Calculations on a sheet of ZrPtSe2Te2 with DFT (LDA) (remark: doubtful) yield an E_vac − E_F of 4.65 eV.
Calculations on a sheet of Sn2SiGeSe8 (+1.2% biaxial strain in its plane) with PW91 yield a computed band gap E_g of 0.19 eV.
With rigid-ion Morse (force field), we obtain for rutile GeO2 in P42/mnm a mean atomic volume of 9.4 A^3/atom. Experiment gives it a volume of 9.21 Å³/atom (diffraction).
Calculations on MgS in P63mc (-1.2% biaxial strain in the (0001) plane) with DFT (LDA) yield a computed band gap E_g of 3.43 eV.
With MACE-MPA-0 (machine-learned potential), we obtain for CuAu-ordered GaAs0.5Sb0.5 in P-4m2 ((001) plane strained biaxially by -2.4%) a lowest zone-center optical phonon frequency (negative if imaginary) of 61.92 cm^-1.
With HSE06@PBE, we obtain for MgZnF4 in Cmmm (-1.5% biaxial strain in the (001) plane) a computed direct gap E_g,dir of 7.856 eV.
With DFT-PBEsol, we obtain for LaAu2In in Fm-3m (on the lattice of TbAu2In) an average DOS within approximately ±0.2 eV of the Fermi level of 0.414 states/eV per atom and a mean carrier speed at the Fermi energy of 7.593 10⁵ m/s.
With DFT-PBEsol, we obtain for Nb6WC2N5 in P3m1 a mean atomic volume of 10.7 A^3/atom.
Calculations on VSnS4 in P3m1 (spins ferromagnetic) with DFT (LDA) yield a highest spin moment of any atom of 0.958 μ_B.
Calculations on BN in P-6m2 with rVV10 yield an a of 2.516 Å, a D_calc of 2.268 g/cm3, a mean nearest-neighbour distance of 1.453 Å, a shortest B–neighbor distance in the first coordination shell of 1.453 Å and a maximum distance from B to its first-shell neighbors of 1.453 Å. Experiment gives it a = 2.504, c = 6.661 Å (α, hexagonal). Experiment gives BN (phase not stated) a density of 2.2 g/cm³ (293 K).
Calculations on BiSb in Fm-3m with MACE-MPA-0 (machine-learned potential) yield a mean atomic volume of 32.5 A^3/atom.
With DFT-r2SCAN, we obtain for Sn3SSeTe in P3m1 a G_Hill of 18.21 GPa, a Hill-averaged Young's modulus of 46.27 GPa, an elastic tensor component C11 of 81.42 GPa, an elastic tensor component C12 of 24.29 GPa and an elastic tensor component C13 of 23.53 GPa.